DFT results

[PBE] C1 N3 Nb1 W3 [Cm]: volume = 12.4 Å³ per atom
[PBEsol] ordered Mg0.4Hg0.6S [Imm2]: density = 5.559 g/cm³, mean distance to the nearest neighbour = 2.476 Å, lattice constant a = 4.124 Å, lattice constant b = 20.53 Å, lattice constant c = 5.720 Å, mean distance from the S site to its 4 nearest neighbours = 2.507 Å
[PW91] In1 Li2 Ni1 [F-43m]: lowest optical phonon at the zone centre (negative if imaginary) = 155.0 cm⁻¹
[LDA] ordered WSe0.25Te1.75 [P3m1]: hole mass (harmonic mean over directions) = 1.278 m_e
[PBEsol] niobium, at 8 GPa: volume = 16.8 Å³ per atom; vs expt.: Nb (Im-3m) at ambient pressure: volume = 18.07 Å³/atom (diffraction)
[LDA] C1 Mn2 O1 [R-3m]: volume = 8.4 Å³ per atom
[PET-OMAD-S (machine-learned potential)] ordered Sc0.5In0.5N [Cm], +2.4% shear strain between [001] and [010]: energy relative to the unstrained cell = 0.944 meV/atom, shear stress = 0.846 GPa
[PBE] Ga2 In1 O6 Y1 [P-3m1]: formation energy = -2.16 eV per atom
[PBE] Ge3 O8 Ti1 [C2/m]: lowest optical phonon at the zone centre (negative if imaginary) = 109.7 cm⁻¹, mean electronic relative permittivity = 5.295, long-wavelength refractive index (mean over directions) = 2.301
[PBE] K3 Nb1 O8 [I-42m]: volume = 16.0 Å³ per atom
[rev-vdW-DF2] Cu1 O4 Sn3 [P4mm], -1% biaxial strain in the (001) plane: strain normal to the (001) plane = 1.165 %
[PBEsol] Si1 Sn11 [Cm]: density of states within about 0.4 eV of the Fermi level = 0.104 states/eV per atom
[PET-OMat-S (machine-learned potential)] Mo1 Nb1 Si8 Ti2 [Pmm2]: lowest optical phonon at the zone centre (negative if imaginary) = 55.88 cm⁻¹
[PBE] ordered Mg0.5Zn0.5O [P3m1], -2.25% uniaxial strain along [11-20], other dimensions held: hole mass (harmonic mean over directions) = 0.892 m_e, energy relative to the unstrained cell = 4.019 meV/atom, uniaxial stress, positive in tension = -4.428 GPa
[LDA (VWN)] Fe1 Ni2 Pd1 [P4/mmm] (remark: doubtful): mean Fermi velocity = 2.717 10⁵ m/s
[rev-vdW-DF2] calcium hafnate [Pm-3m], on the lattice of CaTiO3: electron effective mass = 0.45 electron masses
[PBEsol] InAl2P3 [I-4m2]: elastic Debye temperature = 415.0 K
[PBE] ordered Al0.75In0.25N [Pm-3m]: electron effective mass = 0.35 electron masses
[r2SCAN] Cr1 Cu2 F7 Mg1 [Imma]: magnetic moment = 0.27 μB per atom
[vdW-DF-C09] Fe2 Mn1 Ni6 Pd3 [Pmm2], +2.4% biaxial strain in the (001) plane: magnetic moment = 1.19 μB per atom
[PBEsol0] KCu2NbSe4 [Ama2]: calculated smallest direct gap = 3.025 eV
[PBE] Ge3 Hf1 O8 [C2/m]: hole mass (harmonic mean over directions) = 1.599 m_e
[r2SCAN] Pt2SSe3, sheet (remark: doubtful): hole mass (harmonic mean over directions) = 2.546 m_e
[PBE] Nb1 Ni3 [Pmmn], -2% biaxial strain in the (001) plane: longest distance from Nb to its first shell of neighbours = 2.667 Å, strain normal to the (001) plane = 1.885 %